Calculated properties

Mg2AsI (R3m) by HSE06 hybrid DFT -> calculated band gap 1.52 eV
ordered Ge$_{0.125}$Sn$_{0.875}$ (P$\bar{4}$3m) by PBEsol+D3(BJ) -> calculated band gap 0.00 eV
aluminum tantalate (P$\bar{4}$m2) by r2SCANh -> calculated band gap 4.24 eV
HfZrO4 (P-4m2), +1.5% biaxial strain in the (001) plane, other dimensions held by DFT (PBE) -> calculated band gap 4.04 eV
AlGa$_2$PAs$_2$ (P3m1), biaxially strained by +1.5% in the (11$\bar{2}$0) plane by HSE06@PBE -> calculated band gap 1.59 eV
thallium tantalum selenide (I$\bar{4}$3m), in the Tl$_3$VSe$_4$ lattice by GW (G0W0@PBE) -> calculated band gap 2.47 eV
t-zirconia, [110] axis strained by +2%, remaining dimensions unchanged by HSE06@PBE -> calculated band gap 5.88 eV; vs measured: unstrained ZrO2 (tetragonal, P42/nmc): band gap 5.8 eV
ordered AlP$_{0.25}$As$_{0.75}$ (Pmm2) by GW (G0W0@PBE) -> calculated band gap 1.95 eV
sodium silicide (C2/c), biaxially strained by +0.8% in the (001) plane by DFT (PBE) -> calculated band gap 1.18 eV
mohite (dicopper tin trisulfide), biaxially strained by -1% in the (001) plane by PBEsol0 -> calculated band gap 1.07 eV
ZrSiC$_2$ (P6$_3$mc), -3% equibiaxial strain in (0001), other strain components zero by GLLB-SC -> calculated band gap 1.61 eV
AlAg (P$\bar{6}$m2), biaxially strained by -1.6% in the (0001) plane by WC -> calculated band gap 0.00 eV
Sn$_5$MgO$_6$ (P4mm) by PBE0@PBE -> calculated band gap 1.53 eV
cubic cesium lead bromide, pressurized to 2 GPa by DFT-LDA -> calculated band gap 1.29 eV
ordered BaZr$_{0.5}$Ti$_{0.5}$O$_3$ (P4/mmm), +2% [001] uniaxial strain by HSE06 hybrid DFT -> calculated band gap 3.66 eV; vs measured: unstrained BaZr0.5Ti0.5O3 (alloy, Pm-3m): band gap 3.3 eV (diffuse reflectance)
ZrPdTe4 (P2/m) by DFT (PBEsol) -> calculated band gap 0.00 eV
Hf$_2$BiKO$_6$ (Pmm2) by DFT (PBE) -> calculated band gap 3.28 eV
ordered Ga$_{0.75}$Al$_{0.25}$N (Pm), biaxially strained by -3% in the (001) plane by GW (G0W0@PBE) -> calculated band gap 3.70 eV; vs measured: Ga0.75Al0.25N (alloy): optical gap 4.2 eV (film, nanostructure, 10 K, approximate absorption edge, waveguide layer in GaN quantum dot heterostructure, photoluminescence excitation)
ZrSb$_2$O (Cmmm) by LAK -> calculated band gap 0.00 eV
PtFeB$_2$ (Amm2) by r2SCAN meta-GGA -> calculated band gap 0.00 eV
B$_2$NP (R3m), biaxially strained by +1% in the (0001) plane by DFT (PBE) -> calculated band gap 0.47 eV
SrAl2SnO6 (R32) by DFT (PBE) -> calculated band gap 0.66 eV
ordered Mg$_{0.5}$Zn$_{0.5}$SnO$_3$ (R3), biaxially strained by -1.2% in the (0001) plane by PBE+D3(BJ) -> calculated band gap 1.82 eV
ScAuSe$_2$ (P3m1), +2.4% equibiaxial strain in (11$\bar{2}$0), other strain components zero by DFT (PBEsol) -> calculated band gap 0.00 eV